Computed values

crystal, symmetry, case, method, remark, result, measured
FePtGa2, P4/mmm, -, r2SCAN, doubtful: it relaxed to a cell whose proportions differ from the given one's by over 8%, magnetic moment 0.56 Bohr magnetons per atom, -
CrNi6Sb, P4/mmm, -, MVS, -, magnetic moment 0.36 Bohr magnetons per atom, -
Pb2CuO2ClBr, I4mm, -, GAM, -, "near-Fermi-level density of states (DOS, window half-width ≈ 0.2 eV) 0.192 states/eV per atom", -
Fe5Co3PtNi, P4mm, -, PBEsol, -, "near-Fermi-level density of states (DOS, window half-width ≈ 0.2 eV) 0.870 states/eV per atom; spin polarisation of the electronic states near the Fermi level -61.39 %; max. atomic spin moment ms 2.730 μ_B", -
NiFe8Pt3, P2/m, -, HISS, -, calculated band-gap energy 0.00 eV, -
Mg4Au3In, R-3m, -, PBEsol, without LO-TO splitting, highest-frequency Γ mode without LO–TO splitting 247 cm-1, -
LaLuTa2N4O2, Fmm2, -, mBEEF, -, photon energy at which the absorption coefficient reaches 10 μm⁻¹ 1.968 eV; 589 nm reflectivity 32.69 %; refractive index at a wavelength of 589 nm 3.568; imaginary refractive index (589 nm) 0.581; refractive index at a wavelength of 193 nm 2.184; imaginary refractive index (193 nm) 1.233, -
Hf2Pt6C, Fm-3m, on the lattice of Hf2Rh6C, PBEsol, -, "near-Fermi-level density of states (DOS, window half-width ≈ 0.2 eV) 0.708 states/eV per atom; C11 485.7 GPa; C12 334.9 GPa", -
PuO, R-3m, under uniaxial strain of +0.8% in the [1-100] direction, PBEsol+SOC, -, max. atomic spin moment ms 4.326 μ_B; largest magnitude of the atomic orbital moment μL 1.859 μ_B, -
Cr6Al2GaB6, C2/m, -, r2SCAN, -, V/N 9.3 Å³/atom, -
WMoSSe3, Pm, under uniaxial strain of +1.6% in the [010] direction, r²SCAN+D3(BJ), doubtful, electron effective mass m* 0.71 mₑ, -
corundum-type Ga2O3, -, "+2.4% (10-10) biaxial strain, out-of-plane dimension fixed", PBEsol, -, electron effective mass m* 0.20 mₑ, "Ga2O3 (alpha (corundum, rhombohedral), R-3c): electron mass = 0.316 m_e (film, along c, infrared ellipsometry)"
NaHg, Pmma, "at 4 GPa, started as Pmma", LAK, -, "near-Fermi-level density of states (DOS, window half-width ≈ 0.4 eV) 0.340 states/eV per atom", -
LiRhSi2, P2_1/m, -, PBEsol, without LO-TO splitting, highest-frequency Γ mode without LO–TO splitting 433 cm-1, -
InAl3P4, Amm2, -, HSE06, -, calculated band-gap energy 2.11 eV, -
KHCO3, P-1, -, HSE06, -, calculated smallest valence-to-conduction band gap at the same k-point 7.278 eV, -